Computed values

Compound  Symmetry  System  Theory  Remark  Work function φ [eV]  measured
RuAl2  P-3m1  (10-10) surface, 19.8 Å film  r2SCAN  -  4.32  -
face-centered cubic zirconium(001)  -  t_film = 11.2 Å  PBEsol  -  3.95  Zr (P63/mmc): work function 4.1 eV (thermionic emission)
ordered Hf0.5Zr0.5N(11-20)  P-6m2  t_film = 7.9 Å  PBEsol  -  3.90  -
MoW2Si6(001)  C222  t_film = 19.8 Å  PBEsol  -  4.34  -
TaTe2  R-3m  sheet, 3 layers  LDA  -  4.70  -
pyrite palladium diselenide(001)  -  t_film = 9.3 Å  WC  -  4.85  PdSe2 (puckered pentagonal layered, Pbca): work function 4.88 eV (film, 20 layers, Kelvin probe force microscopy)
W3GeSi5(100)  Fmm2  t_film = 9.1 Å  r²SCAN+SOC  -  4.34  -
Ga2TaScAs2(110)  F222  t_film = 6.6 Å  PBEsol  -  4.23  -
rock-salt zirconium(III) nitride(001)  -  t_film = 6.8 Å  rev-vdW-DF2  -  2.68  ZrN (Fm-3m): work function 3.9 eV
VTaC2(11-20)  R-3m  t_film = 9.2 Å  BLYP  -  3.59  -
Nb2CS2  -  two-dimensional (2D) nanosheet  PBEsol  -  5.56  -
body-centered tetragonal indium metal(100)  -  t_film = 3.8 Å  r2SCAN  doubtful  3.79  In (I4/mmm): work function 4.2 eV
PdPt  -  slab model of the (101) surface, approx. thickness: 14 Å, orientation: {111} (parent cubic basis)  PBEsol  -  5.60  -
Pt2GeSi  P21/m  (010) surface, 3.7 Å film  rSCAN  -  5.09  -
diiron silicide (Fe2Si)  P-3m1  (10-10) face, t_film = 13.5 Å  PBEsol  -  4.70  -
cobalt distannide (CoSn2)  I4/mcm  (101) face, t_film = 8.3 Å  PBE  -  4.25  -